Cs2HgSe2 (space group Pbam) / revPBE+D3 / volume 41.5 Å³/atom; vs experiment: volume = 39.83 Å³/atom (100 K, diffraction)
ZnS2 (space group Pa-3) / B3LYP / volume 18.7 Å³/atom
Th3Si2 (space group P4/mbm) / BEEF-vdW / volume 25.7 Å³/atom; vs experiment: volume = 25.50 Å³/atom (diffraction)
bismuthinite (Bi2S3) (space group Pnma) / PBE+D3 / volume 24.3 Å³/atom; vs experiment: volume = 25.36 Å³/atom (diffraction)
KAg2SbS3 (space group P-1) / revPBE / volume 27.5 Å³/atom; vs experiment: volume = 24.70 Å³/atom (293 K, diffraction)
RbOs2O6 (space group Fd-3m) / vdW-DF3-opt2 / volume 14.5 Å³/atom; vs experiment: volume = 14.34 Å³/atom (2 K, diffraction)
KBO2 (space group R-3c) / SCAN / volume 13.9 Å³/atom; vs experiment: volume = 14.37 Å³/atom (diffraction)
YbCl2 (space group Pbca) / r2SCAN+D4 / volume 24.5 Å³/atom; vs experiment: volume = 25.61 Å³/atom (diffraction)
TlTaS3 (space group Pnma) / r2SCAN+D4 / volume 23.3 Å³/atom; vs experiment: volume = 22.97 Å³/atom (diffraction)
SnF4 (space group I4/mmm) / PET-OMat (a learned potential that was trained on PBE), at its own relaxed structure and not DFT's / volume 14.9 Å³/atom; vs experiment: volume = 13.01 Å³/atom (diffraction)
Heusler Ni2HfAl (space group Fm-3m) / revPBE+D3 / volume 13.6 Å³/atom
omeiite (OsAs2) (space group Pnnm) / LDA / volume 16.5 Å³/atom; vs experiment: volume = 16.66 Å³/atom (298 K, diffraction)
CaZn2P2 (space group P-3m1) / r²SCAN / volume 19.0 Å³/atom; vs experiment: volume = 19.31 Å³/atom (diffraction)
Na2MnGe2Se6 (space group I4/mcm) / HSE06+D3 (remark: D3 may have made this false) / volume 24.4 Å³/atom; vs experiment: volume = 26.19 Å³/atom (153 K, diffraction)
CsSnI3 (space group Pnma) / vdW-DF2 (remark: it relaxed far from the starting structure) / volume 50.8 Å³/atom; vs experiment: volume = 43.59 Å³/atom (300 K, diffraction)
spinel CdIn2O4 / revPBE+D3 / volume 14.2 Å³/atom; vs experiment: volume = 13.75 Å³/atom (diffraction)
rock-salt CaTe (space group Fm-3m) / revTPSS / volume 32.4 Å³/atom; vs experiment: volume = 31.93 Å³/atom (diffraction)
ThOS (space group P4/nmm) / PBEsol / volume 17.3 Å³/atom; vs experiment: volume = 17.66 Å³/atom (diffraction)
HoB2 (space group P6/mmm) / AM05 / volume 11.6 Å³/atom; vs experiment: volume = 11.85 Å³/atom (diffraction)
Mn2SiO4 olivine / vdW-DF2 / volume 12.3 Å³/atom; vs experiment: volume = 11.62 Å³/atom (diffraction)
BIBO (BiB3O6) / r2SCAN+D3 / volume 11.0 Å³/atom; vs experiment: volume = 11.13 Å³/atom (diffraction)
Pb2NbO2(SeO3)2Cl (space group P2_1) / revPBE (remark: it relaxed far from the starting structure) / volume 19.1 Å³/atom; vs experiment: volume = 16.40 Å³/atom (293 K, diffraction)
NdB6 (space group Pm-3m) / PBE / volume 10.1 Å³/atom; vs experiment: volume = 10.05 Å³/atom (diffraction)
cubic Laves phase YbAl2 / PBE / volume 20.4 Å³/atom